Simulation summary

Formula  Symmetry  System  Functional  Volume [A^3/atom]  experiment
MoTa5  P4/mmm  -  LDA  16.8  -
Lu16Bi15MoO48  R3  -  r2SCAN  14.9  -
InVO2  C2/m  -  r2SCAN  13.0  -
TiAlGa14O24  P1  -  r2SCAN  10.5  -
Y27BN26  Fm-3m  no spin  r²SCANh  14.8  -
HfMgN2  I4_1/amd  -  r²SCANh  11.1  -
NiTaTe2  Pmna  -  r²SCAN+rVV10  22.6  -
WMnMg2O6  P-1  -  r2SCAN  11.2  -
In2Bi2Te5  P-3m1  -  rev-vdW-DF2  32.9  -
monazite-type BiPO4  P21/c  -  r2SCAN  12.4  BiPO4 (P21/m): volume 13.44 Å³/atom (diffraction)
InSc3S  Pnma  -  r2SCAN  21.3  -
Al8InAg16B7S32  I-4  -  B3LYP  20.1  -
Ru3Ge  P4/mmm  -  r2SCAN  13.7  -
W15HfB16  C2  -  r2SCAN  10.4  -
LaKTe2  R-3m  -  r²SCAN+rVV10  38.4  volume 38.36 Å³/atom (diffraction)
AgSbSe3  Pnma  -  r²SCAN+rVV10  27.0  -
SnCd8Mg7Se8S8  Cm  -  HSEsol  25.6  -
Lu6Ge4O17  P2/c  -  r2SCAN  13.6  volume 13.47 Å³/atom (diffraction)
Cr8Cu7SbO32  P-1  -  r²SCAN+U  12.2  -
Ta4Nb4Ru  I4/mmm  -  r2SCAN  17.4  -
Be3As2  Ia-3  no spin  rev-vdW-DF2  14.8  -
Th2S3-type Ti2O3  Pnma  -  HSEsol  8.7  Ti2O3 (R-3c): volume 10.53 Å³/atom (diffraction)
NiCoSi2  P2_1/m  -  r2SCAN  11.7  -
AlPt2CaSi  P4/nmm  -  r2SCAN  17.9  -